When Cs2Ge2Cl3Br3 (P-4m2, No. 115) is calculated with PW91, the enthalpy of formation is -1.4 eV atom⁻¹.

When orthorhombic SiS2 (Ibam) is calculated with PBEsol+D3, the enthalpy of formation is -0.8 eV atom⁻¹. In experiments on it, the formation enthalpy is -250.6 kJ/mol, or -0.8658 eV/atom (298 K).

We ran DFT-PBEsol on CdMn2SiO6 (P-3m1) (remark: not the ground state) and found that its enthalpy of formation is -1.5 eV atom⁻¹.

We ran DFT-PBE on ZnMg4O5 (I4/m, No. 87) and found that its enthalpy of formation is -2.4 eV atom⁻¹.

We ran DFT-PBEsol on Cd3HgS2Se2 (P3m1, No. 156) and found that its enthalpy of formation is -0.5 eV atom⁻¹.

We ran DFT-PBE on NaSb (P6_3/mmc, No. 194) (initialized in the NiAs-type phase) and found that its enthalpy of formation is 0.2 eV atom⁻¹. In experiments on NaSb (P21/c), the formation enthalpy is -64 kJ/mol, or -0.33 eV/atom (298 K, thermochemical tables).

When Pd6FeMn (Fm-3m, No. 225) is calculated with DFT-PBEsol (remark: doubtful: it includes the strain energy of another functional's geometry), the enthalpy of formation is -0.1 eV atom⁻¹.

When CdFeSb2S2 (Pm, No. 6) is calculated with DFT-PBEsol, the enthalpy of formation is -0.2 eV atom⁻¹.